DFT results

formula	symmetry	case	method	remark	result	experiment
Ag2FeS4Sn	Fmm2, no. 42	-1% biaxial strain in the (001) plane	DFT-PBEsol	-	length of lattice vector a 7.681 Å; b-axis lattice constant 7.682 Å; lattice parameter c 11.75 Å; ρ 4.968 g/cc; mean NN distance 2.332 Å; shortest Fe–neighbor distance in the first coordination shell 2.242 Å	unstrained Ag2FeS4Sn (hocartite, I-42m): density = 4.77 g/cm³ (calculated for ideal formula, X-ray cell)
NiPdPt5Si2	I-4m2, no. 119	-	DFT-HSE06	-	calculated energy band gap 0.00 eV	-
C5H12Cl2N4OZn	P-1, no. 2	at 3 GPa	HSE06+D3(BJ)	doubtful	mh* (harmonic average over directions) 4.098 m_e	-
RhSn2	Fm-3m, no. 225	-	vdW-DF3-opt2	-	incompressibility 106 GPa	-
1T-HfSe2	P-3m1	+2.25% shear strain between [11-20] and [1-100]	evGW@r2SCAN	-	calculated minimum vertical band gap 2.540 eV	unstrained HfSe2 (1T, P-3m1): smallest direct gap = 2.02 eV (reflectivity)
CGeSn	Ima2, no. 46	at 9 GPa	DFT (LDA)	-	DOS within ~0.2 eV of EF 0.363 states/eV per atom	-
Al3Ni5	Cmmm, no. 65	-	DFT-r2SCAN	-	length of lattice vector a 6.563 Å; b-axis lattice constant 7.401 Å; lattice parameter c 3.732 Å; ρ 6.860 g/cc; mean NN distance 2.428 Å	density = 6.7 g/cm³
AlNiTi6	Pm-3, no. 200	+0.5% biaxial strain in the (001) plane	r2SCAN+rVV10	-	atomic volume 15.7 Å³/atom	-
AlF6Tl	R-3, no. 148	-	SCAN	-	mh* (harmonic average over directions) 2.708 m_e	-
ε1-Cu3Ge	Pmmn	-	DFT-r2SCAN	-	heat of formation 0.01 eV per atom	-
θ-aluminum(III) oxide	-	-	BEEF-vdW	-	atomic volume 9.7 Å³/atom	volume = 9.37 Å³/atom (diffraction)
MoPt2S4Te2	C2/m, no. 12	-	PET-OMat-S (machine-learned potential)	without LO-TO splitting	top zone-centre optical mode 320 cm-1	-